Calculated properties

Formula & Space group & Theory & Remark & Formation energy from the elements [eV atom⁻¹] & observed \\
\hline
Ba3Dy2P4S16 & Pbcn & revPBE+D3 & - & -1.27 & - \\
Tl3TaS4 & I-43m & revTPSS & - & -0.64 & - \\
NdN (neodymium nitride) & Fm$\bar{3}$m & HSE06+D3 & - & -1.59 & formation enthalpy = -327 kJ/mol (rock salt) \\
euclase (BeAlSiO$_4$(OH)) & - & vdW-DF3-opt2 & - & -2.74 & formation enthalpy = -2533 kJ/mol (euclase, 298 K) \\
NaCl-type yttrium antimonide & - & BEEF-vdW & - & -1.14 & formation enthalpy = -53 kcal/mol (NaCl type) \\
ZnSeO$_3$ (zinc selenite) & Pbca & vdW-DF2 & - & -1.19 & ZnSeO3 (α): formation enthalpy = -636.8 kJ/mol (single crystal, 298.15 K, solution calorimetry) \\
BaSn$_2$S$_5$ & Pccn & HSE06, corrected for spin-orbit coupling & - & -0.94 & - \\
antifluorite lithium sulfide & Fm$\bar{3}$m & PET-MAD (a learned potential that was trained on r²SCAN), at its own relaxed structure and not DFT's & - & -1.51 & formation enthalpy = -441.4 kJ/mol, or -1.525 eV/atom (298.15 K) \\
LaVO$_4$ (lanthanum vanadate) & P2$_1$/c & HSE06 & - & -3.13 & - \\
rhombohedral antimony telluride & R$\bar{3}$m & HSEsol & - & -0.12 & formation enthalpy = -56.5 kJ/mol (rhombohedral, 298 K) \\
CsYZnSe$_3$ & Cmcm & r²SCAN+D4 & - & -1.66 & - \\
cubic titanium tetrabromide & - & PBE+D3 & - & -1.14 & formation enthalpy = -620 kJ/mol \\
EuIr$_2$Si$_2$ & I4/mmm & PBE & - & -0.97 & - \\
tetragonal TlInSe2 & I4/mcm & optB88-vdW & - & -0.54 & - \\
gillespite I (BaFeSi$_4$O$_{10}$) & - & B3LYP & - & -2.95 & - \\
A15 Cr$_3$Ga & - & optB88-vdW & - & -0.01 & formation enthalpy = -47.2 kJ/mol (powder, 298 K, direct synthesis calorimetry) \\
Ni2P & P-62m & optB88-vdW & - & -0.43 & formation enthalpy = -44 kcal/mol (298 K) \\
Cs$_2$Hg$_3$I$_8$ & Cm & vdW-DF-cx & - & -0.69 & - \\
scandium aluminate perovskite & - & SCAN & - & -3.62 & - \\
X2 phase yttrium orthosilicate & - & r²SCANh & - & -3.69 & formation enthalpy = -2868 kJ/mol (high-temperature drop solution calorimetry) \\
LiSrAl$_3$N$_4$ (strontium lithium nitridoaluminate) & P$\bar{1}$ & LDA & - & -1.46 & - \\
gamma-indium monoselenide & R3m & AM05 & it relaxed far from the starting structure & -0.51 & formation enthalpy = -118 kJ/mol (at 298 K) \\
CoTiO$_3$ (cobalt titanate) & R$\bar{3}$ & LDA & - & -2.36 & formation enthalpy = -1208 kJ/mol (298 K, Kubaschewski's thermochemical tables) \\
CsBa$_2$SnS$_4$Cl & P2$_1$/c & revPBE & - & -1.53 & - \\
cubic potassium tantalate & - & PBE+D3 & - & -2.73 & formation enthalpy = -1408 kJ/mol (perovskite, powder, calorimetry) \\
Mn3Si & Fm-3m & vdW-DF3-opt2 & - & -0.34 & formation enthalpy = -25.6 kcal/mol, or -0.278 eV/atom (298 K) \\
Ba2BiInS5 & Cmc21 & r²SCAN+rVV10, corrected for spin-orbit coupling & - & -1.48 & - \\
YTe$_3$ (yttrium tritelluride) & Cmcm & revTPSS & - & -1.02 & - \\
HgCl2 & Pnma & PBEsol & it relaxed far from the starting structure & -0.67 & formation enthalpy = -224.3 kJ/mol, or -0.7749 eV/atom (298.15 K) \\
Bi2Ge3O9 & P63/m & revPBE & - & -1.38 & - \\
Hf$_2$Au & I4/mmm & optB86b-vdW & - & -0.46 & - \\
YbCl$_2$ (ytterbium(II) chloride) & Pbca & HSE06 & - & -2.50 & formation enthalpy = -800 kJ/mol (298 K) \\